{"formula": "MoRu5", "sg": "No. 65", "xc": "DFT-PBEsol", "calculated density [g/cm^3]": 12.17, "mean distance to the closest neighbouring atom [Å]": 2.662, "unit cell dimension a [Å]": 3.791, "cell length b [Å]": 11.43, "c lattice constant [Å]": 3.787, "average distance from the Ru site to its 12 nearest neighbors [Å]": 2.682}
{"formula": "SrPdBi2O6", "sg": "No. 146", "xc": "MACE-MPA-0 (machine-learned potential)", "remark": "without LO-TO splitting", "highest phonon wavenumber at q = 0 (without LO–TO splitting) [1/cm]": 529}
{"formula": "In3AlP2Sb2", "sg": "No. 156", "case": "+1% biaxial strain in (10-10), no Poisson relaxation", "xc": "B3PW91", "remark": "doubtful", "calculated band gap [eV]": 0.55}
{"formula": "thortveitite-type indium disilicate", "observed": "volume = 11.89 Å³/atom (300 K, diffraction)", "xc": "DFT-HSE06", "atomic volume [Å³ per atom]": 12.0}
{"formula": "Cu2ZnSiTe4", "sg": "No. 1", "xc": "DFT-PBEsol", "atomic volume [Å³ per atom]": 26.0}
{"formula": "LaY2B6", "sg": "No. 166", "case": "+2% biaxial strain parallel to (0001)", "xc": "HSEsol", "electronic DOS in a window of about ±0.2 eV centered on the Fermi energy [states/eV per atom]": 0.328}
{"formula": "ZnInPSe", "sg": "No. 160", "xc": "BLYP", "m_h* (harmonic average over directions) [m₀]": 0.103, "modulus of rigidity (Hill average) [GPa]": 25.58, "Young's modulus (Voigt–Reuss–Hill average) [GPa]": 64.70, "elastic constant C11 [GPa]": 85.74, "elastic constant C12 [GPa]": 28.87}
{"formula": "Y3GeS2", "sg": "C2/c", "xc": "MACE-MPA-0 (machine-learned potential)", "ΔH_f [eV/atom]": -1.72}
{"formula": "zinc metavanadate", "sg": "No. 5", "observed": "ZnV2O6 (C2/m): smallest direct gap = 2.6 eV (powder, diffuse reflectance)", "xc": "DFT-HSE06", "remark": "doubtful: the cell's symmetry or starting geometry may have kept it from a lower structure", "calculated lowest direct band-gap energy E_dir [eV]": 4.167}
{"formula": "Ce2CuO4", "sg": "No. 139", "xc": "SevenNet-l3i5 (machine-learned potential)", "remark": "without LO-TO splitting", "highest phonon wavenumber at q = 0 (without LO–TO splitting) [1/cm]": 466}
{"formula": "C14H12O8S4", "sg": "No. 2", "observed": "volume = 11.43 Å³/atom (100 K, diffraction)", "xc": "rVV10", "atomic volume [Å³ per atom]": 11.0}
{"formula": "Cu4Hg2SiGeS4Se4", "sg": "No. 1", "case": "-0.8% biaxial strain parallel to (010)", "xc": "DFT-HSE06", "unit cell dimension a [Å]": 6.621, "cell length b [Å]": 6.766, "c lattice constant [Å]": 7.907, "calculated density [g/cm^3]": 5.883, "mean distance to the closest neighbouring atom [Å]": 2.299, "distance from mercury to the closest atom in its first coordination shell [Å]": 2.563}
{"formula": "ReW2S2Se4", "sg": "P3m1", "xc": "optB88-vdW", "electronic DOS in a window of about ±0.2 eV centered on the Fermi energy [states/eV per atom]": 0.251}
{"formula": "YScTa2O8", "sg": "No. 82", "xc": "DFT-HSE06", "calculated lowest direct band-gap energy E_dir [eV]": 5.856}
{"formula": "ScWNi", "sg": "No. 74", "xc": "MACE-MPA-0 (machine-learned potential)", "atomic volume [Å³ per atom]": 16.3}
{"formula": "C10H24Cu2N4O8", "sg": "No. 2", "case": "P = 4 GPa", "xc": "PBEsol+DMFT", "remark": "not the ground state", "max. long-lived d moment (PM state) [μ_B]": 0.813, "largest instantaneous d-shell magnetic moment [μ_B]": 0.917}
{"formula": "HfNbS4", "sg": "P-3m1", "case": "+1.6% uniaxial strain along [1-100]", "xc": "r2SCAN+rVV10", "electronic DOS in a window of about ±0.4 eV centered on the Fermi energy [states/eV per atom]": 0.349, "energy relative to the unstrained structure [meV/atom]": 2.361, "stress along the uniaxial loading direction (positive for tension) [GPa]": 2.288}
{"formula": "Co4NiCu3", "sg": "R-3m", "xc": "DFT-PBEsol", "atomic volume [Å³ per atom]": 10.7}
{"formula": "Ag5Pd3Al", "sg": "No. 44", "case": "+2.4% biaxial strain in (010), no Poisson relaxation", "xc": "CHGNet 0.3.0 (machine-learned potential)", "energy relative to the unstrained structure [meV/atom]": 13.11, "mean in-plane stress σ_∥ (positive = tensile) [GPa]": 4.874}
{"formula": "LiBrI6", "sg": "R-3m", "xc": "DFT-HSE06", "remark": "doubtful: it includes the strain energy of another functional's geometry", "ΔH_f [eV/atom]": -0.44}
{"formula": "HfMoZr4N6", "sg": "Pm", "case": "+1.2% uniaxial strain along [001]", "xc": "MACE-MPA-0 (machine-learned potential)", "atomic volume [Å³ per atom]": 11.9}
{"formula": "Li14Mn2O9", "sg": "No. 147", "xc": "HISS", "magnetization M [μ_B/atom]": 0.40}
{"formula": "BeSe", "sg": "P63/mmc", "xc": "DFT-PBEsol", "CBM effective mass [m₀]": 0.41}
{"formula": "HgZnSeTe", "sg": "No. 31", "case": "[100] axis strained uniaxially by +1%", "xc": "DFT-PBEsol", "calculated band gap [eV]": 0.00}